{"formula": "CsNaF2", "sg": "R-3m", "xc": "PBEsol", "lowest Γ-point phonon frequency excluding acoustic modes (imaginary reported as negative) [cm-1]": 81.12, "mean clamped-ion dielectric constant": 2.329}
{"formula": "SnSiSb2", "sg": "R3m, #160", "xc": "LDA", "remark": "doubtful: differences from other cells or methods may come from unequal k-meshes, smearings or other settings", "lowest Γ-point phonon frequency excluding acoustic modes (imaginary reported as negative) [cm-1]": 36.94}
{"formula": "TaNiAl2", "sg": "I4/mmm", "xc": "r2SCAN", "lowest Γ-point phonon frequency excluding acoustic modes (imaginary reported as negative) [cm-1]": 120.1}
{"formula": "FeNiO2", "sg": "P4/mmm", "xc": "PBE", "lowest Γ-point phonon frequency excluding acoustic modes (imaginary reported as negative) [cm-1]": 55.58}
{"formula": "Rb5Cl4I", "sg": "P4/mmm, #123", "case": "on the lattice of Cs5Cl4I", "xc": "PBE", "lowest Γ-point phonon frequency excluding acoustic modes (imaginary reported as negative) [cm-1]": -27.18}
{"formula": "Al2AsP", "sg": "P3m1, #156", "case": "-1.5% biaxial strain in the (10-10) plane", "xc": "SevenNet-0 (machine-learned potential)", "lowest Γ-point phonon frequency excluding acoustic modes (imaginary reported as negative) [cm-1]": 93.16}
{"formula": "Co2PBr", "sg": "P-6m2, #187", "case": "-1% biaxial strain in the (0001) plane", "xc": "PBEsol", "lowest Γ-point phonon frequency excluding acoustic modes (imaginary reported as negative) [cm-1]": 54.83}
{"formula": "MnLi2N2", "sg": "P-3m1, #164", "xc": "PET-OMat-S (machine-learned potential)", "lowest Γ-point phonon frequency excluding acoustic modes (imaginary reported as negative) [cm-1]": 295.9}
{"formula": "Hg2ClI", "sg": "I4mm, #107", "case": "+3% uniaxial strain along [110]", "xc": "rev-vdW-DF2", "lowest Γ-point phonon frequency excluding acoustic modes (imaginary reported as negative) [cm-1]": 29.76}
{"formula": "Al2AsSb", "sg": "P3m1, #156", "xc": "PET-OMat-S (machine-learned potential)", "lowest Γ-point phonon frequency excluding acoustic modes (imaginary reported as negative) [cm-1]": 59.53}
{"formula": "strontium hafnate", "sg": "P4mm, #99", "xc": "CHGNet 0.3.0 (machine-learned potential)", "remark": "doubtful", "lowest Γ-point phonon frequency excluding acoustic modes (imaginary reported as negative) [cm-1]": 24.54}
{"formula": "zinc-blende aluminium phosphide", "case": "-0.8% uniaxial strain along [110]", "measured": "unstrained AlP (F-43m): electronic permittivity = 7.54; unstrained AlP (zincblende, F-43m): refractive index = 3 (at 500 nm)", "xc": "r2SCAN", "lowest Γ-point phonon frequency excluding acoustic modes (imaginary reported as negative) [cm-1]": 439.7, "mean clamped-ion dielectric constant": 7.322, "direction-averaged n(0)": 2.706}
{"formula": "Al4NiPt2Co", "sg": "Pm, #6", "xc": "SevenNet-l3i5 (machine-learned potential)", "lowest Γ-point phonon frequency excluding acoustic modes (imaginary reported as negative) [cm-1]": 83.77}
{"formula": "PdGaMn6N2", "sg": "Fm-3m, #225", "xc": "PET-OMat-S (machine-learned potential)", "lowest Γ-point phonon frequency excluding acoustic modes (imaginary reported as negative) [cm-1]": 78.92}
{"formula": "TaPb2YO6", "sg": "Pmm2, #25", "xc": "PBE", "lowest Γ-point phonon frequency excluding acoustic modes (imaginary reported as negative) [cm-1]": -89.13}
{"formula": "RhNi2", "sg": "P-3m1", "xc": "PBEsol", "lowest Γ-point phonon frequency excluding acoustic modes (imaginary reported as negative) [cm-1]": 115.7}
{"formula": "HfGa2SrO6", "sg": "Imm2, #44", "xc": "SevenNet-0 (machine-learned potential)", "lowest Γ-point phonon frequency excluding acoustic modes (imaginary reported as negative) [cm-1]": -181.4}
{"formula": "AlScN2", "sg": "P4/mmm, #123", "case": "+0.8% biaxial strain in the (100) plane", "xc": "PBEsol", "lowest Γ-point phonon frequency excluding acoustic modes (imaginary reported as negative) [cm-1]": 146.5}
{"formula": "In4GaN2As3", "sg": "R3m", "xc": "PET-OMat-S (machine-learned potential)", "lowest Γ-point phonon frequency excluding acoustic modes (imaginary reported as negative) [cm-1]": 29.29}
{"formula": "PbInGd", "sg": "P6_3/mmc, #194", "xc": "PET-OMat-S (machine-learned potential)", "lowest Γ-point phonon frequency excluding acoustic modes (imaginary reported as negative) [cm-1]": -33.36}
{"formula": "SrSiP", "sg": "R3", "xc": "PET-OMAD-S (machine-learned potential)", "lowest Γ-point phonon frequency excluding acoustic modes (imaginary reported as negative) [cm-1]": -134.7}
{"formula": "Ru2LuSi2", "sg": "I4/mmm, #139", "xc": "SevenNet-0 (machine-learned potential)", "lowest Γ-point phonon frequency excluding acoustic modes (imaginary reported as negative) [cm-1]": 67.42}
{"formula": "SnZn2SiO6", "sg": "R3, #146", "xc": "MACE-MPA-0 (machine-learned potential)", "lowest Γ-point phonon frequency excluding acoustic modes (imaginary reported as negative) [cm-1]": 102.2}
{"formula": "Fe2Si3", "sg": "P-4c2", "xc": "PET-OMat-S+D3(BJ) (machine-learned potential)", "lowest Γ-point phonon frequency excluding acoustic modes (imaginary reported as negative) [cm-1]": -27.84}